Mg2LaNbO6 [R3] by r2SCAN+D3(BJ) (remark: doubtful) -> electron band mass 2.77 m0
In2BNP2 [Cm, monoclinic], -2.25% uniaxial strain along [001], other dimensions held by revTPSS -> N(E) within ~0.2 eV of EF 0.042 states/eV per atom
RhCuAl4 intermetallic [P3m1, trigonal] by MS-B86bl -> N(E) within ~0.2 eV of EF 0.387 states/eV per atom
TaW4 intermetallic [R-3m, rhombohedral], +1% biaxial strain in the (11-20) plane by hybrid DFT (HSE06) -> calculated band gap Eg 0.0 eV
lithium scandium nickel silicide (LiScNiSi) [F-43m, cubic], +1.2% biaxial strain in the (001) plane by PET-OMat-S (machine-learned potential) -> strain energy per atom 2.525 meV/atom, ⟨σ∥⟩ (tension positive) 2.496 GPa
InAsS [P21/m, monoclinic] by DFT (LDA) -> V/N 21 Å3/atom
rubidium carbide (RbC) [P-62m, hexagonal] by DFT (r2SCAN) -> lowest optical phonon frequency at Γ (imaginary shown as negative) -33.93 cm⁻¹, orientationally averaged electronic relative permittivity εr,∞ 2.639, directionally averaged long-wavelength refractive index 1.625, birefringence (ne − no) 0.087
PtHf2S5Se [P3m1, trigonal], +2% uniaxial strain along [1-100], other dimensions held by r2SCAN+D3(BJ) -> lowest optical phonon frequency at Γ (imaginary shown as negative) 19.47 cm⁻¹
MgRhCuIn intermetallic [Pmmm, orthorhombic] by hybrid DFT (HSE06) -> E_form -0.4 eV atom⁻¹
B2S2O9 [C2, monoclinic] by r2SCAN+D3(BJ) (remark: doubtful: two programs disagree under rVV10) -> lattice constant c 8.541 Å; vs measured: a = 7.76, b = 4.166, c = 8.613 Å (quoted from Logemann and Wickleder, on the paper's own axes)
VMnGa2 [F-43m] by HISS (remark: doubtful: a missing or small moment may come from starting with too little spin, or none) -> N(E) within ~0.2 eV of EF 0.136 states/eV per atom
Ga4SbPBi2 [I-4, tetragonal] by B3LYP -> V/N 29 Å3/atom
In4P2AsSb [P3m1, trigonal], -3% biaxial strain in the (0001) plane by PET-OMAD-S (machine-learned potential) (remark: without LO-TO splitting) -> maximum zone-center phonon frequency (no LO-TO splitting) 320 cm⁻¹
TaLi3Se2Te2 [Cmm2, orthorhombic], +1.5% uniaxial strain along [010] by hybrid DFT (HSE06) -> calculated band gap Eg 2.8 eV
Sc2Pd2HgAu intermetallic [Amm2, orthorhombic] by PET-MAD-S 1.6 (machine-learned potential) -> incompressibility 106 GPa
AlInAg2S2Se2 [C2, monoclinic] by PET-OMat-S (machine-learned potential) -> lowest optical phonon frequency at Γ (imaginary shown as negative) 24.06 cm⁻¹
Al7P4Sb2As [P1, triclinic] by DFT (PBEsol) -> static dielectric constant κ 12
Ca2HgZnS4 [R3m] by PET-MAD-S 1.6+D3(BJ) (machine-learned potential) -> stiffness matrix element C44 0.63 GPa, Poisson's ratio (Voigt–Reuss–Hill average) 0.446
ZrIrZnIn [F-43m], -1% uniaxial strain along [110] by PET-OMat-S (machine-learned potential) -> V/N 18 Å3/atom
sodium ruthenium chloride (Na2RuCl6) [R-3, rhombohedral] by OFR2 (remark: doubtful: it includes the strain energy of another functional's geometry) -> E_form -1.2 eV atom⁻¹
A15 wolfram, -0.5% uniaxial strain along [110] by r2SCAN+SOC -> calculated band gap Eg 0.0 eV; vs measured: unstrained W (β, Pm-3n): band gap 0 eV (a metal, no gap)
ScMgNO [P4/mmm, tetragonal], at 6 GPa by DFT (r2SCAN) -> volume change -2.938 %
cadmium(II) selenide (CdSe) [P3121, trigonal] by DFT (PBEsol) (remark: doubtful: this method may have relaxed the cell to another structure than the given one) -> calculated lowest direct band-gap energy E_dir 0.496 eV; vs measured: CdSe (P63mc): band gap 1.74 eV (300 K)
cesium lithium cadmium telluride (CsLiCdTe2) [I-4m2, tetragonal] by DFT (PBEsol) -> reciprocal of the direction-averaged inverse hole effective mass 0.403 m0, Hill-averaged shear modulus GH 12.45 GPa, isotropic Young's modulus in the Voigt–Reuss–Hill (VRH) scheme 31.04 GPa, stiffness matrix element C11 45.38 GPa, stiffness matrix element C12 8.20 GPa